[HSE06@PBE] ordered GaTe0.5Se0.5, 2D form, uniaxially strained in-plane by +2%, normal to a shortest lattice vector: calculated smallest direct gap = 1.829 eV
[r²SCAN+D3(BJ)] AlInPSb (R3m, No. 160), -2% isotropic strain within the (0001) plane: calculated smallest direct gap = 0.675 eV
[PW91] HInO (Fddd, No. 70): calculated smallest direct gap = 2.300 eV
[GW (G₀W₀@PBE)] O2Ti-II: calculated smallest direct gap = 4.213 eV [experiment: O2Ti (anatase, I41/amd): smallest direct gap 3.98 eV (experiment quoted from earlier work)]
[HSEsol] PbSb2Te4 (R-3m, No. 166): calculated smallest direct gap = 0.389 eV
[DFT-r2SCAN] scandium gallium aluminum nitride Sc2Ga2AlN5 (I-4m2, No. 119): calculated smallest direct gap = 2.709 eV
[HSE06@PBE] sodium bismuth niobium oxide Na2BiNbO6 (R3, No. 146), lattice fixed to that of Na2TaNbO6: calculated smallest direct gap = 3.516 eV
[DFT-PBE] HfGe2SiO8 (P3), +1.2% biaxial strain in the (0001) plane: calculated smallest direct gap = 3.502 eV
[GW (G₀W₀@PBE)] ZnSnO3 (R32): calculated smallest direct gap = 2.489 eV [experiment: ZnSnO3 (R-3): optical gap 3.7 eV (at an unstated temperature, by optical absorption)]
[HSE06@PBE] ordered AlP0.5As0.5 (P3m1, No. 156), biaxially strained by +1.5% in the (0001) plane, cell otherwise fixed: calculated smallest direct gap = 2.811 eV
[DFT-PBEsol] yttrium scandium gallium nitride YSc4GaN6 (Cmmm, No. 65), +1.6% isotropic strain within the (010) plane: calculated smallest direct gap = 0.342 eV
[DFT-HSE06] Al2NP (R3m, No. 160), [1-100] axis strained by +1.6%, remaining dimensions unchanged: calculated smallest direct gap = 0.243 eV
[PBE0] InGa2P3 (Imm2), on the lattice of InGa2As3: calculated smallest direct gap = 2.252 eV
[HSE06@PBE] ordered Hf0.5Zr0.5Cl4 (P2, No. 3): calculated smallest direct gap = 5.263 eV
[DFT-HSE06] yttrium aluminum oxide YAlO3 (R-3c, No. 167): calculated smallest direct gap = 6.800 eV
[GLLB-SC] silver indium selenide AgInSe2 (I-42d, No. 122), lattice fixed to that of AgGaSe2: calculated smallest direct gap = 0.744 eV [experiment: unstrained AgInSe2 (chalcopyrite, I-42d): band gap 1.24 eV (300 K)]
[DFT-r2SCAN] cubic perovskite CaO3Ti: calculated smallest direct gap = 2.759 eV [experiment: CaO3Ti (orthorhombic perovskite, Pnma): smallest direct gap 3.5 eV (Gamma-Gamma, approximate)]
[DFT-r2SCAN] AlAs2Ga4P3 (R3m, No. 160): calculated smallest direct gap = 1.651 eV
[DFT-PBE] Cl6CsKTe (F-43m, No. 216): calculated smallest direct gap = 2.833 eV
[HSE03] HLiO6V2 (R3, No. 146), lattice fixed to that of LiHNb2O6: calculated smallest direct gap = 3.700 eV
[DFT-PBEsol] GeS4Se4Sn2Zr (C2, No. 5), lattice fixed to that of Sn2TiGeS4Se4: calculated smallest direct gap = 1.166 eV
[rev-vdW-DF2] ordered GeS0.5Se0.5, 2D form: calculated smallest direct gap = 1.185 eV
[DFT-r2SCAN] SnSiC2 (P63mc), +0.75% uniaxial strain along [11-20]: calculated smallest direct gap = 2.673 eV
[GFN1-xTB (tight binding)] MoS2Se2Ti (P-6m2, No. 187), -1% isotropic strain within the (0001) plane (remark: doubtful: it relaxed to a cell whose proportions differ from the given one's by over 8%): calculated smallest direct gap = 0.484 eV
[B3PW91] alpha-CsCl (Pm-3m), +1.5% biaxial strain in the (111) plane, other dimensions held: calculated smallest direct gap = 6.966 eV [experiment: unstrained CsCl (Pm-3m): band gap 8.3 eV]
[DFT-PBE] indium sulfide In2S3 (R-3m, No. 166): calculated smallest direct gap = 0.977 eV [experiment: In2S3 (β, I41/amd): smallest direct gap 2.03 eV (300 K, optical)]
[HSE03] zinc blende CZr (F-43m, No. 216): calculated smallest direct gap = 0.794 eV
[PBE0@PBE] K2WO4 (C2/m): calculated smallest direct gap = 7.195 eV
[DFT-HSE06] cubic perovskite CaHfO3: calculated smallest direct gap = 5.720 eV
[GW (G₀W₀@PBE)] AsI3 (R-3), at 4 GPa: calculated smallest direct gap = 2.499 eV
[GW (G₀W₀@PBE)] LiCuS (P63/mmc), +3% biaxial strain in the (0001) plane: calculated smallest direct gap = 1.045 eV
[DFT-HSE06] Hf2SSe3 (P3m1), +1.2% uniaxial strain along [11-20]: calculated smallest direct gap = 1.904 eV [experiment: unstrained Hf2SSe3 (alloy, P-3m1): band gap 1.35 eV (300 K, optical absorption edge)]